PdNiGeSi(010) surface in Pmn2₁, 11.1 Å thick layer | PBE (remark: doubtful: it includes the strain energy of another functional's geometry) | surface energy σ 1.28 J/m2
HfTiAg in I4mm, (100) surface, 6.1 Å film | PET-OMat-S (machine-learned potential) | surface energy σ 1.69 J/m2
As₂Se₃ in P2₁/c | LDA (remark: doubtful: it includes the strain energy of another functional's geometry) | E_form -0.07 eV/atom; vs experimental value: formation enthalpy -85.9 kJ/mol (at 298 K, by fluorine combustion calorimetry)
SrCaGe(001) surface in Pnma, 9.2 Å thick layer | PBEsol+D3(BJ) | E_vac − E_CBM 1.28 eV
MoSTe in Pm | r2SCAN+D3(BJ) | a 6.049 Å | cell parameter along the b axis 3.299 Å | c-axis length 13.26 Å | lattice angle β of the conventional cell 94.93 deg
ZrSnS2Se2 in Pm | PBE+D3(BJ) | volume per atom 23.9 Å³ per atom
Ga₂Al₂SbAs₃ in C2, point defect Si_Al (next to 4 As), 1 out of 12 | MACE-MPA-0 (machine-learned potential) | substitutional energy 1.34 eV
Ti2CrN3 in Immm | PET-OMat-S (machine-learned potential) | E_form -1.32 eV/atom
ZrGaH₃(001) surface in Cmcm, 10.9 Å thick layer | PBEsol (remark: doubtful: the cells may differ in a second way, such as a distortion that only some of them made, so their differences needn't come from the stated change) | density of electronic states g(E) within roughly 0.2 eV on either side of the Fermi level 0.165 states/eV per atom
Ti₂V₂Mn₂FeCo in P4mm | r²SCAN | density of electronic states g(E) within roughly 0.4 eV on either side of the Fermi level 0.518 states/eV per atom | spin polarization near the Fermi level 37.53 % | maximum spin magnetic moment on a single atom 1.169 Bohr magnetons
wurtzite MgTe(10-10) surface, 8.0 Å thick layer | PBE | IP 5.83 eV
WTe2, sheet | HSE06 | E_vac − E_CBM 3.25 eV